Simulation summary

When HfSiO$_4$ in I4$_1$/amd is calculated with Boltzmann equation in r²SCAN, the fractional contribution of intermode tunnelling to κ$_{ph}$ at T = 300 K from the phonon Boltzmann equation in r2SCAN is 2.00 %, the lattice thermal conductivity anisotropy ratio κ$_{max}$/κ$_{min}$ at 300 K (BTE, r2SCAN) is 1.15, the lattice thermal conductivity along the least conductive direction at 300 K (r2SCAN) is 19.34 W/(m·K), the ⟨Γ/ω⟩ (phonon BTE, r2SCAN, 300 K) is 1.00 % and the direction-averaged lattice contribution to the thermal conductivity at 300 K from Boltzmann transport theory at the r2SCAN level is 20.31 W/(m·K). Measurements on HfSiO4 (I41/amd) find a thermal conductivity of 13.3 W/(m K) (polycrystal, 97.6% dense, 303 K, laser flash and hot disk). When ScRu$_4$Sn$_3$ in Im$\bar{3}$m is calculated with r²SCAN, the calculated electronic band gap is 0.0 eV. We ran HSE06 with spin-orbit coupling on ZrTe in P-6m2 and found that its HSE06 separation of the Weyl nodes closest to the Fermi level is 0.00 Å⁻¹ and its common logarithm of the number of conduction electrons per cubic centimetre at 300 K at the HSE06 level is 20.1. When the (11-26) surface of Ti3VS6 in R-3 is calculated with r²SCAN, the surface energy per unit area is 0.7 J/m2.